First-principles data

* NaGaBr$_3$ (space group C2/m): PET-OMat-S (machine-learned potential) (remark: doubtful: it relaxed to a cell whose proportions differ from the given one's by over 8%) volume per atom 38.0 Å³/atom
* indium tantalate (space group Cmmm), biaxially strained by +4.5% in the (001) plane: PET-OMAD-S+D3(BJ) (machine-learned potential) volume per atom 13.0 Å³/atom [experimental value: unstrained InTaO4 (P2/c): volume 11.98 Å³/atom (diffraction)]
* V5Pt (space group Cmmm): DFT-PBEsol volume per atom 13.2 Å³/atom
* Ga$_2$GeO$_5$ (space group Cmcm): DFT-r2SCAN volume per atom 10.7 Å³/atom